Task: estimate the HSE12 result for Bi2Ag2CuFr3 (C2/m) (C2/m site ordering, fraction of unlike pairs = 33%).
Answer: theoretical VBM–CBM gap 1.63 eV

Task: estimate the mBEEF result for PbW3 (Pm-3n) ((111) in-plane biaxial strain of +1.5%).
Answer: theoretical VBM–CBM gap 0.00 eV

Task: estimate the MS1 result for Sn2CoNiPd4 (Pmmm).
Answer: theoretical VBM–CBM gap 0.00 eV

Q: What does HSE give for ULi4O5 (I4/m) (+2.25% biaxial strain in (001), no Poisson relaxation)?
A: The theoretical VBM–CBM gap is 4.18 eV.

Task: estimate the DFT-LDA result for carbon dioxide (Pnma).
Answer: theoretical VBM–CBM gap 6.36 eV

Task: estimate the WC result for InHfS2 (R-3m).
Answer: theoretical VBM–CBM gap 0.00 eV

Q: What does HSE give for NbPbSrNaO6 (F-43m)?
A: The theoretical VBM–CBM gap is 3.47 eV.

Q: What does r2SCAN0 give for C10H14O4Pt (P-1)?
A: The theoretical VBM–CBM gap is 4.50 eV.

Task: estimate the rSCAN result for Ba2PbGe2O7 (I4/mmm) (at 10 GPa).
Answer: theoretical VBM–CBM gap 2.19 eV

Task: estimate the rVV10 result for C5H3BrN2Se2 (P1) (4 GPa).
Answer: theoretical VBM–CBM gap 1.66 eV

Q: What does PBEsol+SOC give for Pd2C (I4/mcm) (on the lattice of Pd2B)?
A: The theoretical VBM–CBM gap is 0.00 eV.

Q: What does r²SCAN give for PtNi2CuRu4 (P4mm)?
A: The theoretical VBM–CBM gap is 0.00 eV.

Task: estimate the HSE06+D3 result for C10H10Cl2CdN6O2 (P-1) ((001) in-plane biaxial strain of +2.4%).
Answer: theoretical VBM–CBM gap 3.94 eV

When unstrained Y3Al5O12 (Ia-3d) is measured, the optical gap is 6.9 eV (295 K, host exciton peak).
Q: What does DFT-LDA give for yttrium aluminium garnet (Ia-3d) (in the Y3Fe5O12 lattice)?
A: The theoretical VBM–CBM gap is 4.25 eV.

Task: estimate the v2-sregTM result for IrYGe2 (Cmcm) (9 GPa).
Answer: theoretical VBM–CBM gap 0.00 eV

Q: What does GGA-PBEsol give for UZnBa2O6 (Fm-3m)?
A: The theoretical VBM–CBM gap is 1.74 eV.